DFT results

Q: What does r2SCAN meta-GGA give for YZnGa (P63/mmc)?
A: The bulk modulus is 80 GPa.

Task: estimate the r2SCAN meta-GGA result for Zr6MoBi2 (P-62m).
Answer: bulk modulus 106 GPa

Q: What does r2SCAN meta-GGA give for Hf5 N4 Sc1 (C2/m, No. 12)?
A: The bulk modulus is 202 GPa.

Q: What does r2SCAN meta-GGA give for Fe2 Pt5 (C2/c, No. 15)?
A: The bulk modulus is 231 GPa.

Q: What does r2SCAN meta-GGA give for C3 Ge2 N3 Ti8 (P-3m1, No. 164)?
A: The bulk modulus is 214 GPa.

Q: What does r2SCAN meta-GGA give for NbPt3 (Pmmn)?
A: The bulk modulus is 271 GPa.

Q: What does r2SCAN meta-GGA give for Heusler LiPd2Ge (Fm-3m)?
A: The bulk modulus is 135 GPa.

Q: What does r2SCAN meta-GGA give for La1 Rh1 Si2 (R-3m, No. 166)?
A: The bulk modulus is 123 GPa.

Q: What does r2SCAN meta-GGA give for C1 O1 Zr6 (P-31c, No. 163)?
A: The bulk modulus is 132 GPa.

Task: estimate the r2SCAN meta-GGA result for Ga1 Ni2 Y1 (P6_3/mmc, No. 194).
Answer: bulk modulus 102 GPa

Task: estimate the r2SCAN meta-GGA result for Li2SnTeO6 (Pnn2).
Answer: bulk modulus 111 GPa

Q: What does r2SCAN meta-GGA give for Mo3Pd2N (P4132)?
A: The bulk modulus is 287 GPa.
In experiments on Mo3Pd2N (P4132), the bulk modulus is 333 GPa (cubic, 300 K, high-pressure powder XRD in diamond-anvil cell).

Q: What does r2SCAN meta-GGA give for Ga5 Mg6 N1 (R-3c, No. 167)?
A: The bulk modulus is 60 GPa.

Q: What does r2SCAN meta-GGA give for Bi2 O6 Sr1 (P-31m, No. 162)?
A: The bulk modulus is 83 GPa.

Q: What does r2SCAN meta-GGA give for In3 Mg1 Pt4 (I4/mmm, No. 139)?
A: The bulk modulus is 155 GPa.

Task: estimate the r2SCAN meta-GGA result for Au1 Cu1 Hf1 Zn1 (F-43m, No. 216).
Answer: bulk modulus 150 GPa

Q: What does r2SCAN meta-GGA give for La5RuGe2 (Pbam)?
A: The bulk modulus is 53 GPa.

Task: estimate the r2SCAN meta-GGA result for Y5InSi2 (I4/mcm).
Answer: bulk modulus 60 GPa

Task: estimate the r2SCAN meta-GGA result for Hf3BN2 (Immm).
Answer: bulk modulus 241 GPa

Task: estimate the r2SCAN meta-GGA result for Fe8 Ti1 Zr3 (R3m, No. 160).
Answer: bulk modulus 138 GPa

Q: What does r2SCAN meta-GGA give for Ca2 Si3 Zn5 (P4mm, No. 99)?
A: The bulk modulus is 76 GPa.

Task: estimate the r2SCAN meta-GGA result for Hf5 Pd3 (P4/mmm, No. 123).
Answer: bulk modulus 141 GPa

Q: What does r2SCAN meta-GGA give for Ag1 Ca4 Mg1 (F-43m, No. 216)?
A: The bulk modulus is 26 GPa.

Q: What does r2SCAN meta-GGA give for Al2 N4 Sr3 (C2/c, No. 15)?
A: The bulk modulus is 101 GPa.